At the r2SCAN level, the (1 1 0) facet of Mg$_{16}$TiSn$_7$Ge$_8$P$_{32}$ (space group #82) shows an E$_{surf}$ of 0.81 J/m^2.

According to r2SCAN, TaZn$_2$ (space group #194) has a ρ of 11.86 g/cm³, a signed distance to the hull of all other phases (positive above) of -32 meV per atom, a cohesive energy of 3.76 eV/atom and a Fermi-level density of states of 0.32 per eV per atom.

At the r2SCAN level, LiGeAsTe (space group Pca21) shows a formation energy per atom of -0.43 eV/atom.

According to r²SCAN+rVV10, NdZnAsO (space group P4/nmm) has a ρ of 6.87 g/cm³ and a signed distance to the hull of all other phases (positive above) of -100 meV per atom.

According to HSE06, orthorhombic antiperovskite Ba$_3$GeO has a computed E$_g$ of 0.60 eV. Experimentally, it has a band gap of 0.58 eV (orthorhombic inverse perovskite, ceramic, 300 K, diffuse reflectance).

According to r2SCAN, Ta$_2$NbS$_6$ (space group #12) (remark: the magnetic order is undecided) has a net magnetic moment μ of 0.00 μB per atom.

According to r²SCAN+rVV10, K3NbTe4 (space group I-43m) has a net magnetic moment μ of 0.00 μB per atom.

According to r2SCAN, Ti$_2$CN (space group #166) has a shear elastic modulus of 209 GPa and a tensile modulus of 502 GPa. In the lab, Ti2CN (alloy, Fm-3m) shows a Young's modulus of 430 GPa (sound velocity).

At the r²SCAN+U level, KGe$_2$VO$_6$ (space group #15) shows a net magnetic moment μ of 0.20 μB per atom.

According to the study of a defect (r²SCAN, against HSE06's band edges), an As interstitial in AgCuHgSnTe$_4$ (space group #82) has a formation energy of the defect with the Fermi level at mid-gap, under growth conditions that favour it of 2.37 eV and an interstitial E$_f$ at E$_F$ = E$_g$/2 (elemental chemical potential) of 2.37 eV.

According to r2SCAN, Ca$_2$AlGe$_2$ (space group #71) has a mean atomic volume of 22.9 Å³/atom.

At the r2SCAN level, CdAl$_4$Sb$_4$Te (space group #8) (no spin) shows a mean atomic volume of 30.5 Å³/atom.

According to PBEsol, PrIr3B2 (space group P6/mmm) has a ρ of 15.07 g/cm³, a signed distance to the hull of all other phases (positive above) of 16 meV per atom and a Fermi-level density of states of 0.42 per eV per atom.

At the r²SCAN+rVV10 level, α-boron suboxide shows a ρ of 2.63 g/cm³, a signed distance to the hull of all other phases (positive above) of -41 meV per atom and a cohesive energy of 6.54 eV/atom. Experimentally, it has a density of 2.601 g/cm³.

At the r2SCAN level, Pt$_4$BeZn$_3$ (space group #123) shows a net magnetic moment μ of 0.00 μB per atom.

At the r2SCAN level, the (0 0 1) facet of Ca$_{13}$Al$_{14}$ (space group #12) shows an E$_{surf}$ of 0.84 J/m^2.

According to r2SCAN, the (1 1 1) facet of Mg$_4$PdGa (space group #216) has an E$_{surf}$ of 0.92 J/m^2.

According to r²SCANh, Ag2MgSiTe4 (space group I-4) has a computed lowest direct bandgap of 1.88 eV, a computed band-gap energy (incl. SOC) of 1.69 eV, a ρ of 5.18 g/cm³ and a signed distance to the hull of all other phases (positive above) of 3 meV per atom.

At the r2SCAN level, the (213) surface of KMoN2 (space group I-42d) shows an E$_{surf}$ of 0.67 J/m^2.

At the r2SCAN level, the (0 1 0) facet of Ca$_3$Mo$_2$O$_7$ (space group #36) (against: InP) shows a semilocal IP of 3.35 eV, a χ (semilocal DFT) of 2.90 eV, an E$_{CBM}$ − E$_{CBM}$(InP) at the semi-local DFT level of 1.44 eV, a semilocal valence band offset (hole barrier) from InP of -2.01 eV and a limiting barrier height for carriers from InP without a hybrid functional of -2.01 eV.

At the HSE06 level, nickel niobate (NiNb$_2$O$_6$) (space group #136) shows a maximum local moment m$_{max}$ of 1.72 μB, a saturation magnetic polarisation J$_s$ of 0.00 T and an energetic preference for ferromagnetism over the lowest-lying alternative ordering of -4 meV per magnetic atom.

According to r2SCAN, the (1 $\bar{2}$ 1) facet of Ag$_8$BiGa$_7$Se$_8$S$_8$ (space group #1) has an E$_{surf}$ of 0.34 J/m^2.

At the r2SCAN level, Fe$_5$Zn$_3$ (space group #65) shows a mean atomic volume of 12.3 Å³/atom.

At the a search for surface states (r²SCAN) level, MgZnO$_2$ (space group #33) (face: (1 0 0), atoms: as cut) shows a computed total extent of surface states into the band gap of 0.84 eV, a computed extent of occupied surface states into the band gap of 0.50 eV and a computed band gap narrowing due to unoccupied surface states of 0.34 eV.

At the HSE06 level, Cu$_2$ZnGeTe$_3$S (space group #8) shows a formation energy per atom of -0.35 eV/atom.

At the r2SCAN level, rocksalt gadolinium monotelluride shows a maximum local moment m$_{max}$ of 7.15 μB, a saturation magnetic polarisation J$_s$ of 0.00 T, a magnitude of the spin polarization at the Fermi level of 0.00 % and an energetic preference for ferromagnetism over the lowest-lying alternative ordering of -55.1 meV per magnetic atom.

At the r2SCAN level, KYCu$_2$O$_4$ (space group #123) shows a mean atomic volume of 13.0 Å³/atom.

At the r2SCAN level, the (2 0 $\bar{1}$) facet of CaAgZn (space group #12) shows an E$_{surf}$ of 0.70 J/m^2.

At the r2SCAN level, the (210) surface of Cd2Sn2As3P (space group C2) shows an E$_{surf}$ of 0.62 J/m^2.

At the r²SCAN+rVV10 level, cubic double perovskite Ba$_2$YBiO$_6$ shows an electron density-of-states effective mass of 1.07 m₀, a density of states effective mass of holes m$_{dh}$ of 7.14 m₀, a minimum CB to CB+1 separation ΔE$_{min}$ around the CBM of 2.23 eV, a m*$_e$ along the lightest axis of 0.51 m₀, a largest principal value of the conduction-band effective mass tensor of 0.51 m₀ and a splitting between the spin-up and spin-down conduction band minima of 0.00 eV.

According to r2SCAN, scheelite lithium lutetium fluoride has a bulk modulus of 93 GPa. As measured, it has a bulk modulus of 85 GPa (tetragonal I4_1/a, Birch-Murnaghan fit to experimental P-V data).

At the r²SCAN+D4 level, TiMo$_7$S$_{16}$ (space group #8) shows a ρ of 4.72 g/cm³ and a signed distance to the hull of all other phases (positive above) of 45 meV per atom.